## H₂·H₂O (P4₁2₁2, No. 92)
DFT-r2SCAN results
mass density: 0.92 g/cc
signed distance to the hull of all other phases (positive above): 9 meV atom⁻¹
energy of cohesion: 3.05 eV atom⁻¹

## Na₃MnThCl₉ (C2/m, No. 12)
r2SCAN+U+rVV10 results
mass density: 3.10 g/cc
signed distance to the hull of all other phases (positive above): 26 meV atom⁻¹

## LiBi₂FeS₅ (P2/m, No. 10)
DFT-r2SCAN results
mass density: 4.91 g/cc
signed distance to the hull of all other phases (positive above): 31 meV atom⁻¹
energy of cohesion: 3.46 eV atom⁻¹

## TiMn2N (P4/nmm)
r2SCAN+rVV10 results
ΔHf: -1.0 eV atom⁻¹

## Mg₂HfO₄ (Imma, No. 74)
r2SCAN+rVV10 results
average volume per atom: 12 Å³ per atom

## CsKHg2F6 (Fm-3m)
DFT-r2SCAN results
magnetic moment per atom: 0.0 Bohr magnetons per atom

## LiBaSb (P-62m)
HSEsol results
average volume per atom: 31 Å³ per atom
measured: LiBaSb (P63/mmc): volume = 31.22 Å³/atom (293 K, diffraction)

## Ca₂Y₂BeN₄ (I4/mmm, No. 139)
DFT-r2SCAN results
mass density: 4.12 g/cc
signed distance to the hull of all other phases (positive above): 10 meV atom⁻¹
energy of cohesion: 5.43 eV atom⁻¹

## CsIrS₂ (R3̄m, No. 166)
DFT-r2SCAN results
ΔHf: -0.8 eV atom⁻¹

## TiTa5Be2B (Fmm2)
DFT-r2SCAN results
magnetic moment per atom: 0.0 Bohr magnetons per atom

## Np₃Os₄Pt₅ (R3m, No. 160)
DFT-PBE results
calculated energy band gap: 0.0 eV

## SrRuO₄ (I4₁/a, No. 88)
DFT-PBE results
magnetic moment per atom: 0.0 Bohr magnetons per atom

## Mn₃ScAl₄O₁₂ (Im3̄, No. 204)
r2SCAN+U results
average volume per atom: 9 Å³ per atom

## Ba2GdTaO6 (Fm-3m)
DFT-r2SCAN results
G-modulus: 80 GPa
modulus of elasticity: 204 GPa

## Li3AgS2 (P42/mcm)
DFT-r2SCAN results
ΔHf: -1.1 eV atom⁻¹

## Be₃SiB₂ (Ia3̄, No. 206)
r2SCAN+rVV10 results
average volume per atom: 9 Å³ per atom

## Mg₃Sn₂P₄Te (P1, No. 1)
r2SCANh results
calculated Eg^dir: 2.20 eV
mass density: 3.54 g/cc
signed distance to the hull of all other phases (positive above): 49 meV atom⁻¹

## full-Heusler Fe₂TiSi
DFT-r2SCAN results
calculated Eg^dir: 0.84 eV
measured: Fe2TiSi (full Heusler L2_1, Fm-3m): band gap = 0.4 eV (film, 300 K, optical absorption)

## GdPaPt2 (Amm2)
DFT-r2SCAN results
average volume per atom: 22 Å³ per atom

## K3Sr2Y3Se8 (Pm)
r2SCAN+rVV10 results
mass density: 4.25 g/cc
signed distance to the hull of all other phases (positive above): 37 meV atom⁻¹
energy of cohesion: 4.69 eV atom⁻¹

## Fe₅O₇ (Cm, No. 8)
r2SCAN+U results
remark: the magnetic order is undecided
maximum local moment m_max: 3.92 μB
saturation magnetization: 0.40 T
energy of the lowest non-ferromagnetic order relative to the ferromagnetic state: -116 meV per magnetic atom

## Mn₂SiO₅ (C2/c, No. 15)
DFT-r2SCAN results
magnetic moment per atom: 0.0 Bohr magnetons per atom

## Fe₂Co₃NiSi₂ (P4̄m2, No. 115)
DFT-r2SCAN results
mass density: 7.61 g/cc
signed distance to the hull of all other phases (positive above): 62 meV atom⁻¹
energy of cohesion: 5.04 eV atom⁻¹
N(EF): 0.57 per eV per atom

## Cs12Cr5O16F7 (R3)
DFT-HSE06 results
calculated Eg^dir: 4.41 eV
mass density: 3.80 g/cc